DFT results

DFT-LDA predicts that Ge2SiC (Cm) has an average volume per atom of 17 Å^3/atom. r2SCAN meta-GGA predicts that HfO₈TiZr₂ (I-42m, tetragonal) (-1% (110) biaxial strain) (remark: without LO-TO splitting) has a top zone-centre optical mode of 752 1/cm. optB88-vdW predicts that CrPS₄ (C2/m, monoclinic) (magnetic ordering: ferromagnetic) has a ΔH_f of -0.6 eV per atom. RPBE gives BNi₆Sn₂ (P-62m, hexagonal) (remark: doubtful: it includes the strain energy of another functional's geometry) a ΔH_f of -0.1 eV per atom. GGA-PBE predicts that CoNi₃Si₄Ti₄ (Pm, monoclinic) (-2% (001) biaxial strain) has a largest Si–ligand distance in the first coordination shell of 2.608 angstrom and a lattice strain perpendicular to the (001) planes of 1.564 %. GGA-PBEsol gives a two-dimensional crystal of Ga₂SeTe₂ (constrained to the Sb₂SeTe₂ lattice) (remark: doubtful) an electron work function of 5.8 eV. MACE-MPA-0 (machine-learned potential) predicts that LaO₃Sc (P6₃/mmc, hexagonal) (+1% uniaxial deformation along [0001]) has an E_strain of 0.666 meV/atom and a σ_uniaxial (tensile > 0) of 1.396 GPa. GGA-PBEsol predicts that ordered Sn₀.₅Ge₀.₅O₂ (Cmmm, orthorhombic) has a ΔH_f of -1.7 eV per atom. MACE-MPA-0 (machine-learned potential) predicts that IrCoSi2 (P21) (+1.2% uniaxial strain along [001]) has an E_strain of 1.026 meV/atom and a σ_uniaxial (tensile > 0) of 2.229 GPa. GGA-PBEsol gives BiF₆Zn (R-3, rhombohedral) (-2.4% uniaxial deformation along [0001]) an electronic density of states near the Fermi level (within about 0.2 eV) of 0.232 states/eV per atom, an E_strain of 0.724 meV/atom and a σ_uniaxial (tensile > 0) of -0.830 GPa. PW91 gives FeInPd₆ (P4/mmm, tetragonal) (constrained to the FePd₆Au lattice) an electronic density of states near the Fermi level (within about 0.2 eV) of 0.710 states/eV per atom, a spin polarization ratio near the Fermi energy of -14.78 % and a max. atomic spin moment m_s of 3.321 μB. MS2 gives fluorite O₂Ti a calculated energy gap of 1.6 eV. In the lab, O2Ti (TiO2(B)) shows a band gap of 3.0 eV (n-type). GGA-PBEsol predicts that vacancy-ordered double perovskite Cl₆Rb₂Sn (Fm-3m, cubic) (+3% uniaxial deformation along [110]) (remark: without LO-TO splitting) has a top zone-centre optical mode of 303 1/cm. When unstrained Cl6Rb2Sn (Fm-3m) is measured, the highest zone-centre phonon is 318.2 cm⁻¹ (single crystal, 295 K, Raman). HSE06 hybrid DFT gives Cd5Hg2SeTe6 (Imm2) a calculated energy gap of 0.9 eV. HSE06 hybrid DFT gives Mg2Cd2SeTe3 (Amm2) (+2% uniaxial strain along [001]) a calculated energy gap of 1.9 eV. SevenNet-l3i5 (machine-learned potential) predicts that Ga₆InP₂Sb₅ (R3m, rhombohedral) has a C44 of 17.13 GPa, a Poisson's ratio (Voigt–Reuss–Hill average) of 0.300, a Vickers hardness (empirical model) of 2.971 GPa, a polycrystalline longitudinal sound velocity of 3.646 km/s, an isotropic aggregate V_S of 1.947 km/s and a Debye temperature derived from elastic moduli of 214.5 K.